| compound | space group | case | observed | method | result |
|---|---|---|---|---|---|
| TiNbN2 | P-6m2 | - | - | PBE | cell length a 2.937 angstrom; c-axis lattice parameter 5.579 angstrom; density ρ 6.724 g/cm3; nearest-neighbor distance averaged over all atoms 2.189 angstrom; minimum distance between any two atoms 2.182 angstrom |
| MnPdNi<sub>6</sub> intermetallic | P4/mmm | Zn substitutional on Ni (next to 4 Mn and 8 Ni), with 4.17% zinc | - | PBEsol | cell length a 3.563 angstrom; c-axis lattice parameter 7.086 angstrom; avg. dopant–NN distance (12 neighbors) 2.514 angstrom; volumetric strain based on volume per atom 0.700 % |
| LaOH | P4/nmm | Cl substitutional on O, site fraction 1/8 | - | PBE | cell length a 8.250 angstrom; c-axis lattice parameter 5.834 angstrom; avg. dopant–NN distance (4 neighbors) 2.811 angstrom; volumetric strain based on volume per atom 5.648 % |
| zinc indium aluminum oxide Zn<sub>3</sub>InAlO<sub>6</sub> | R3m | - | - | PBEsol | cell length a 3.253 angstrom; c-axis lattice parameter 41.37 angstrom |
| cobalt platinum nickel silicide Co<sub>2</sub>PtNiSi<sub>4</sub> | Pm | - | - | r²SCAN | cell length a 5.146 angstrom; lattice parameter b 3.336 angstrom; c-axis lattice parameter 5.825 angstrom; cell angle beta (conventional cell) 90.32 ° |
| Ge3SiO8 | C2 | In substituting for Ge (site 2 of 2), 1 in 6 | - | r²SCAN | cell length a 7.093 angstrom; lattice parameter b 7.239 angstrom; c-axis lattice parameter 7.097 angstrom; avg. dopant–NN distance (4 neighbors) 2.037 angstrom; volumetric strain based on volume per atom 4.579 % |
| molybdenum mononitride (MoN) | P6<sub>3</sub>/mmc | Sn substitutional on Mo (site 2 of 2), with 6.25% tin | - | PBE | cell length a 2.869 angstrom; c-axis lattice parameter 11.62 angstrom; avg. dopant–NN distance (6 neighbors) 2.394 angstrom; volumetric strain based on volume per atom 2.458 % |
| Zr<sub>3</sub>S<sub>2</sub>Se<sub>4</sub> | R3 | Br substitutional on S (site 2 of 2), site fraction 1/8 | - | PBE+D3(BJ) | cell length a 6.403 angstrom; c-axis lattice parameter 18.01 angstrom; avg. dopant–NN distance (3 neighbors) 2.819 angstrom; volumetric strain based on volume per atom 0.472 % |
| CsCl-type cesium bromide | Pm-3m | - | a = 4.29 Å (cubic CsCl type, quoted experimental value), density 4.44 g/cm³ (cubic) | PBEsol | cell length a 4.247 angstrom; density ρ 4.614 g/cm3; nearest-neighbor distance averaged over all atoms 3.678 angstrom; minimum distance between any two atoms 3.678 angstrom |
| perovskite potassium magnesium trifluoride | Pm-3m | - | a = 3.973 Å (perovskite, pseudocubic one-formula cell), density 3.15 g/cm³ (perovskite) | r²SCAN | cell length a 3.970 angstrom; density ρ 3.194 g/cm3; nearest-neighbor distance averaged over all atoms 2.150 angstrom; mean Mg–neighbor distance (6 nearest neighbors) 1.985 angstrom |
| anatase hafnium dioxide | I4<sub>1</sub>/amd | - | - | r²SCAN | cell length a 3.979 angstrom; c-axis lattice parameter 10.47 angstrom |
| AuCu<sub>2</sub>AsS<sub>4</sub> | P-42m | Zn substitutional on Au, site fraction 1/4 | - | PBE | cell length a 5.466 angstrom; c-axis lattice parameter 5.377 angstrom; avg. dopant–NN distance (4 neighbors) 2.342 angstrom; volumetric strain based on volume per atom -0.504 % |